Simulation summary

Crystal; Space group; Case; experimental value; Functional; Atomic volume [Å^3/atom]
YScSi2O7; C2; -1% biaxial strain in the (001) plane; -; DFT (PBE); 12
Mn2CsP2; I4/mmm; FM ordering; Mn2CsP2 (I4/mmm): volume 23.87 Å³/atom (diffraction); DFT (PBEsol); 20